DFT results

SrMg2P2O8 (R-3); MACE-MPA-0 (machine-learned potential); atomic volume: 11.8 Å³/atom
Zr2GeSiO8 (I-4); AM05; atomic volume: 10.1 Å³/atom
WPt₅ (P6̄2m); EAM (force field); atomic volume: 15.7 Å³/atom
cubic PbTiO₃ (Pm3̄m); TPSS; atomic volume: 12.2 Å³/atom; vs experiment: PbTiO3 (P4mm): volume = 12.67 Å³/atom (158 K, diffraction)
CdSnS2 (P4/mmm); LAK; atomic volume: 23.7 Å³/atom
RaMgPH (P3m1), biaxially strained by -1% in the (0001) plane; r²SCAN+D3(BJ); atomic volume: 22.2 Å³/atom
Ca₄OS₃ (Pmn2₁); SevenNet-l3i5 (machine-learned potential); atomic volume: 25.4 Å³/atom
beta-GaN, +1.5% uniaxial deformation along [111]; TM; atomic volume: 11.5 Å³/atom; vs experiment: unstrained GaN (P63mc): volume = 11.52 Å³/atom (diffraction)